Calculated properties

GGA-PBEsol run on YMg3Si2 (P6/mmm), pressure: 1.5 GPa finished: lattice constant a = 5.660 Å, lattice constant c = 4.264 Å, density = 3.061 g/cm³, mean distance to the nearest neighbour = 2.783 Å, shortest distance from Mg to its first shell of neighbours = 2.686 Å, longest distance from Mg to its first shell of neighbours = 2.830 Å
GGA-PBEsol run on zirconium silicate (F-43m), pressure: 1.5 GPa finished: lattice constant a = 8.215 Å, density = 2.196 g/cm³, mean distance to the nearest neighbour = 1.674 Å, mean distance from the Zr site to its 4 nearest neighbours = 1.935 Å; vs lab value: ZrSiO4 (zircon, I41/amd) at ambient pressure: density = 4.68 g/cm³ (theoretical density)
GGA-PBE run on LuGa3 (Pm-3m), +1.5% uniaxial strain along [111] finished: lattice constant a = 4.227 Å, density = 8.449 g/cm³, mean distance to the nearest neighbour = 2.971 Å, shortest distance from Ga to its first shell of neighbours = 2.971 Å, longest distance from Ga to its first shell of neighbours = 3.007 Å, mean transverse strain = -0.322 %; vs lab value: unstrained LuGa3 (Pm-3m): a = 4.169 Å (diffraction)
r²SCAN run on ordered Cd0.25Zn0.75S0.5Te0.5 (Cmm2), (010) in-plane biaxial strain of +2% finished: lattice constant a = 8.446 Å, lattice constant b = 8.255 Å, lattice constant c = 5.949 Å, density = 5.028 g/cm³, mean distance to the nearest neighbour = 2.486 Å, shortest distance from Cd to its first shell of neighbours = 2.583 Å
r²SCAN run on CsCu3S2 (P-3m1) finished: lattice constant a = 5.317 Å, lattice constant c = 6.693 Å, density = 3.929 g/cm³, mean distance to the nearest neighbour = 2.396 Å
GGA-PBE run on FeB-type TiSi (Pnma) finished: lattice constant a = 6.530 Å, lattice constant b = 3.648 Å, lattice constant c = 5.007 Å, density = 4.230 g/cm³, mean distance to the nearest neighbour = 2.487 Å; vs lab value: a = 6.55, b = 3.64, c = 4.99 Å (published cell of synthetic TiSi, on the paper's own axes), density = 4.34 g/cm³ (orthorhombic, printed as specific gravity)
GGA-PBE run on Ta2TiC3 (Immm), (010) in-plane biaxial strain of -0.5% finished: lattice constant a = 3.120 Å, lattice constant b = 4.444 Å, lattice constant c = 9.359 Å, density = 11.41 g/cm³, mean distance to the nearest neighbour = 2.193 Å, shortest distance from Ti to its first shell of neighbours = 2.189 Å
r²SCAN run on TaP (P-6m2), -2.25% biaxial strain in the (11-20) plane finished: lattice constant a = 3.282 Å, lattice constant c = 3.240 Å, density = 11.39 g/cm³, mean distance to the nearest neighbour = 2.498 Å, shortest distance from P to its first shell of neighbours = 2.498 Å, longest distance from P to its first shell of neighbours = 2.516 Å; vs lab value: unstrained TaP (tetragonal, I41md): density = 11.15 g/cm³
r²SCAN run on Pb3CdSn2S6 (Cmmm), (100) in-plane biaxial strain of +0.75% finished: lattice constant a = 5.863 Å, lattice constant b = 17.54 Å, lattice constant c = 5.918 Å, density = 6.350 g/cm³, mean distance to the nearest neighbour = 2.816 Å, shortest distance from Pb to its first shell of neighbours = 2.866 Å
GGA-PBEsol run on RuIrGeSi (P4mm), (001) in-plane biaxial strain of -1% finished: lattice constant a = 2.870 Å, lattice constant c = 6.436 Å, density = 12.34 g/cm³, mean distance to the nearest neighbour = 2.529 Å, shortest distance from Ru to its first shell of neighbours = 2.476 Å, longest distance from Ru to its first shell of neighbours = 2.930 Å
GGA-PBEsol run on TaNbS2Se2, sheet finished: lattice constant a = 3.378 Å, lattice constant b = 5.843 Å, mean distance to the nearest neighbour = 2.497 Å, height between the outermost atoms = 3.399 Å, shortest distance from Ta to its first shell of neighbours = 2.450 Å, longest distance from Ta to its first shell of neighbours = 2.584 Å
r²SCAN run on Mo3Si5C8 (P3m1) finished: lattice constant a = 3.102 Å, lattice constant c = 21.73 Å, density = 4.808 g/cm³, mean distance to the nearest neighbour = 1.918 Å, shortest distance from C to its first shell of neighbours = 1.873 Å, longest distance from C to its first shell of neighbours = 2.131 Å
GGA-PBE run on CrRhGe (Ima2) finished: lattice constant a = 7.190 Å, lattice constant b = 11.30 Å, lattice constant c = 6.557 Å
GGA-PBE run on HfZr5N6 (C2/m), +1% uniaxial strain parallel to [001] finished: lattice constant a = 5.593 Å, lattice constant b = 9.697 Å, lattice constant c = 5.661 Å, density = 8.249 g/cm³, mean distance to the nearest neighbour = 2.277 Å, shortest distance from N to its first shell of neighbours = 2.264 Å
GGA-PBE run on PdTiMoSe6, two-dimensional (2D) nanosheet finished: lattice constant a = 3.288 Å, lattice constant b = 18.81 Å, mean distance to the nearest neighbour = 2.526 Å, height between the outermost atoms = 3.896 Å, shortest distance from Pd to its first shell of neighbours = 2.466 Å, longest distance from Pd to its first shell of neighbours = 2.487 Å
GGA-PBEsol run on FeAlF5 (Immm) finished: lattice constant a = 3.563 Å, lattice constant b = 6.184 Å, lattice constant c = 7.436 Å, density = 3.605 g/cm³, mean distance to the nearest neighbour = 1.817 Å; vs lab value: a = 3.557, b = 6.203, c = 7.429 Å (diffraction, on the paper's own axes)
GGA-PBE run on HoV9Ge4 (I4/mcm) finished: lattice constant a = 8.322 Å, lattice constant c = 12.67 Å
GGA-PBE run on TaNbO5 (Pm), -1.2% biaxial strain in the (010) plane finished: lattice constant a = 3.820 Å, lattice constant b = 3.889 Å, lattice constant c = 6.759 Å, density = 6.085 g/cm³, mean distance to the nearest neighbour = 1.926 Å, shortest distance from Ta to its first shell of neighbours = 1.921 Å
PBE+U run on Cs2Co3O4 (C2/c) finished: lattice constant a = 15.84 Å, lattice constant b = 6.821 Å, lattice constant c = 5.861 Å, β of the conventional cell = 101.0 °
LDA run on CuPt-ordered InAs0.5Sb0.5 finished: lattice constant a = 4.399 Å, lattice constant c = 21.58 Å, density = 5.873 g/cm³, mean distance to the nearest neighbour = 2.651 Å
GGA-PBEsol run on AgCu3As4S4 (Pm) finished: lattice constant a = 5.494 Å, lattice constant b = 3.794 Å, lattice constant c = 11.45 Å, density = 5.056 g/cm³, mean distance to the nearest neighbour = 2.285 Å, β of the conventional cell = 90.31 °
GGA-PBE run on Sc2AlGa3N6 (Cm), pressure: 1.5 GPa finished: lattice constant a = 9.424 Å, lattice constant b = 4.341 Å, lattice constant c = 6.294 Å, density = 5.381 g/cm³, mean distance to the nearest neighbour = 2.008 Å
GGA-PBE run on KFeSe2 (C2/c), (001) in-plane biaxial strain of -1.5% (remark: not the ground state) finished: lattice constant a = 7.227 Å, lattice constant b = 11.52 Å, lattice constant c = 5.632 Å, density = 3.875 g/cm³, mean distance to the nearest neighbour = 2.609 Å, shortest distance from K to its first shell of neighbours = 3.448 Å
GGA-PBE run on Cs2MnNiI6 (P-3m1), -1.2% uniaxial strain along [1-100] finished: lattice constant a = 8.216 Å, lattice constant c = 6.887 Å, density = 4.668 g/cm³, mean distance to the nearest neighbour = 3.062 Å, shortest distance from Mn to its first shell of neighbours = 2.875 Å, longest distance from Mn to its first shell of neighbours = 2.883 Å